Computed values

the magnesium beryllium selenide MgBe2Se3 (Cc, monoclinic) (temperature: 300, mass of: Mg, mass: 9.0) was studied in Boltzmann equation in r²SCAN+rVV10, with Mg's mass set to 9, where its share of κ_lat due to interband phonon tunnelling at 300 K (r2SCAN, Boltzmann equation, mass substitution on one element) equals 1.00 %, its four-phonon contribution to the total scattering rate of heat-carrying phonons at 300 K with one element's mass modified (BTE, r2SCAN) equals 6.0 %, its phonon MFP at 50% κL accumulation at 300 K from the r2SCAN BTE with the atomic mass of one element modified equals 123.3 nm, its lattice thermal conductivity along the a axis at 300 K from the Boltzmann transport equation in r2SCAN with the atomic mass of one element changed equals 23.59 W/(m·K), its r2SCAN lattice thermal conductivity κ_lat in the b direction at 300 K from the Boltzmann transport equation with one element's mass altered equals 21.93 W/(m·K) and its phonon thermal conductivity in the c direction at 300 K from the BTE with r2SCAN force constants and one element assigned a different mass equals 22.67 W/(m·K). In the lab, V3B4 (Immm) shows a density of 5.5 g/cm³ (specific gravity). Within r2SCAN meta-GGA, the vanadium boride V3B4 (Immm, orthorhombic) is found to have a ρ of 5.51 g cm⁻³, a ΔE vs. competing phases of 6 meV/atom, a crystal binding energy relative to isolated atoms of 6.39 eV/atom and a density of states at the Fermi energy of 0.38 per eV per atom. double perovskite LiBa2ReO6(111) surface was studied in r²SCAN+rVV10 (remark: may be polar), where its surface energy equals 1.02 J/m2. alpha-ZnMoO4(001) surface was studied in r2SCAN meta-GGA, where its surface energy equals 0.37 J/m2. the scandium gallium oxide ScGaO3 (Pna21, orthorhombic) was studied in r2SCAN meta-GGA, where its ρ equals 4.78 g cm⁻³, its ΔE vs. competing phases equals 21 meV/atom and its crystal binding energy relative to isolated atoms equals 6.03 eV/atom. the zirconium tin selenide ZrSn2Se4 (Pbam, orthorhombic) was studied in HSE06 hybrid DFT, where its computed electronic band gap equals 1.01 eV. Within r2SCAN meta-GGA, Sc3AsSe2 (Immm) is found to have a net spin moment of 0.00 μB/atom. Bi1 Ge1 In1 (Pnma, orthorhombic) was studied in r²SCAN+rVV10, from the optical spectrum, where its Drude plasma energy ħω_p equals 6.21 eV. Ba1 F1 Mn1 P1 (P4/nmm, tetragonal) (gap: HSE06, wavelength: 248, thickness: 500) was studied in r²SCAN with independent particles and HSE06's gap, where its variation of the optical absorption onset with polarisation equals 0.48 eV, its absorption coefficient at 248 nm equals 49.74 per μm, its theoretical maximum solar cell efficiency for a film 500 nm thick equals 24.4 % and its independent-particle electronic dielectric constant equals 6.55. The (101) surface of manganese scandium oxide Mn2ScO6 (P42/mnm, tetragonal) was studied in r2SCAN meta-GGA, where its WF equals 7.14 eV. C2 Hg1 N2(112) surface (I-42d, tetragonal) was studied in r²SCAN+rVV10, where its surface energy equals 0.17 J/m2. Experimentally, Pd3B (Pnma) has a volume of 12.49 Å³/atom (diffraction). the palladium boride Pd3B (C2/m, monoclinic) was studied in r2SCAN meta-GGA, where its average volume per atom equals 13.3 A^3/atom. Within r2SCAN meta-GGA, the terbium iron silicide TbFeSi (P4/nmm, tetragonal) is found to have a modulus of elasticity in shear of 48 GPa and an E of 123 GPa. 1T-PdSe2 (P-3m1) was studied in optB86b-vdW, where its net spin moment equals 0.00 μB/atom. Within phonons at Γ and the response to a field (r²SCAN+rVV10), Lu2 S1 Se2 (Immm, orthorhombic) is found to have a static permittivity entered in the AMSET transport calculation of 15.4 and an effective energy of the polar optical phonons of 30 meV. Cu2 Ge1 S3 Te1 Zn1 (Cm, monoclinic) (temperature: 300) was studied in Boltzmann equation in the hybrid HSE06, where its HSE06-BTE ⟨κl⟩ at 300 K equals 5.83 W/(m·K), its lattice thermal conductivity along the least conductive direction at 300 K (BTE, HSE06) equals 5.32 W/(m·K), its HSE06 Boltzmann-transport lattice thermal conductivity anisotropy (highest/lowest direction) at 300 K equals 1.23, its mean ratio of phonon linewidth to phonon frequency at 300 K from the Boltzmann equation with HSE06 force constants equals 3.06 % and its proportion of lattice thermal conductivity due to interband phonon tunnelling at 300 K (Boltzmann transport, HSE06) equals 1.99 %. Within r2SCAN meta-GGA, the (10-11) surface of Rb2Mg2Si2O7 (P-31m) is found to have a surface energy of 0.62 J/m2. Within DFT (PBEsol), B36 C1 Ge9 Mg3 (R3m, rhombohedral) is found to have an e33,max of 1.81 C/m², a highest longitudinal piezoelectric charge constant of 6.4 pC/N, a maximum longitudinal piezoelectric voltage coefficient of 29.0 mV m/N, a max. piezoelectric shear coefficient d_shear of 5.3 pC/N, a hydrostatic piezoelectric coefficient dh of 5.1 pC/N and a max. k_t² of 5.0 %. the palladium thallium phosphide Pd5TlP (P4/mmm, tetragonal) was studied in r2SCAN meta-GGA, where its average volume per atom equals 15.9 A^3/atom. the palladium antimonide Pd7Sb (Fm-3m, cubic) was studied in r2SCAN meta-GGA, where its average volume per atom equals 15.5 A^3/atom. Within r2SCAN meta-GGA, the (10-14) surface of strontium gallium germanide SrGaGe (P63/mmc, hexagonal) is found to have a surface energy of 0.59 J/m2. the bismuth scandium telluride BiScTe3 (R3m, rhombohedral) was studied in rev-vdW-DF2, where its formation energy from the elements equals -0.71 eV/atom. Within r²SCAN's bands fitted to HSE06's (with spin-orbit coupling), NaCl-type CaTe is found to have a HSE06+SOC band gap of the bands used of 1.98 eV. Experiment gives ZnSnP2 (I-42d) a thermal conductivity of 4.2 W/(m K) (polycrystal, 300 K, flash thermal diffusivity). chalcopyrite-type ZnSnP2 was studied in r²SCAN+rVV10, where its lattice thermal conductivity along the a axis at 300 K from the Boltzmann transport equation with r2SCAN equals 39.99 W/(m·K), its lattice thermal cond. κ_latt ∥ b (T = 300 K, r2SCAN, Boltzmann eq.) equals 39.99 W/(m·K), its c-axis lattice thermal conductivity at 300 K from the Boltzmann transport equation with r2SCAN equals 41.13 W/(m·K), its phonon mean free path at 50% cumulative lattice thermal conductivity at 300 K (BTE, r2SCAN) equals 440.4 nm, its r2SCAN-BTE orientationally averaged lattice thermal conductivity at 300 K in the isotopically pure limit equals 46.51 W/(m·K) and its τ_4ph⁻¹/τ_tot⁻¹ for heat-carrying modes (r2SCAN-BTE, T = 300 K) equals 16.0 %. Within r2SCAN meta-GGA, the (111) surface of Ti6Ni7Al16 (Fm-3m) (no spin) is found to have a surface energy of 1.87 J/m2. Within r2SCAN meta-GGA, the (10-14) surface of ScTiN2 (R-3m) is found to have a surface energy of 1.41 J/m2. Within GW (G₀W₀@r²SCAN), the magnesium hafnium nitride MgHfN2 (I41/amd, tetragonal) (start: r²SCAN) is found to have a computed electronic band gap of 1.91 eV. S2 Sc3 Se1 (P-3m1, trigonal) (spin-orbit: if heavy) was studied in anisotropic Eliashberg theory in r²SCAN, where its anisotropic Eliashberg Tc (r2SCAN, with any spin-orbit correction) equals 7.4 K. Cd2 Hg1 Se1 Te2 (I-4m2, tetragonal) (wavelength: 850, thickness: 600, diameter: 5, bias: 1.2, gap: G0W0, bands: hse06) was studied in a photodiode's simulation (drift-diffusion, with G0W0's gap, HSE06's carriers and r²SCAN+rVV10's spectrum), where its PD bandwidth equals 49.87 GHz, its QE (λ = 850 nm) equals 95 %, its bandwidth-efficiency product equals 47.36 GHz and its photocurrent density at saturation equals 13039.1 A/cm². Within r²SCAN+rVV10, Ag2 Ge1 Hg1 Se1 Te3 (Cm, monoclinic) is found to have a formation energy from the elements of -0.12 eV/atom. Experiment gives O5 S2 Tb2 Ti2 (I4/mmm) a volume of 14.89 Å³/atom (diffraction). O5 S2 Tb2 Ti2 (I4/mmm, tetragonal) was studied in r²SCAN+rVV10, where its average volume per atom equals 14.8 A^3/atom. Within r2SCAN meta-GGA, the (101) surface of tungsten germanide W5Ge3 (I4/mcm, tetragonal) is found to have a WF of 4.57 eV.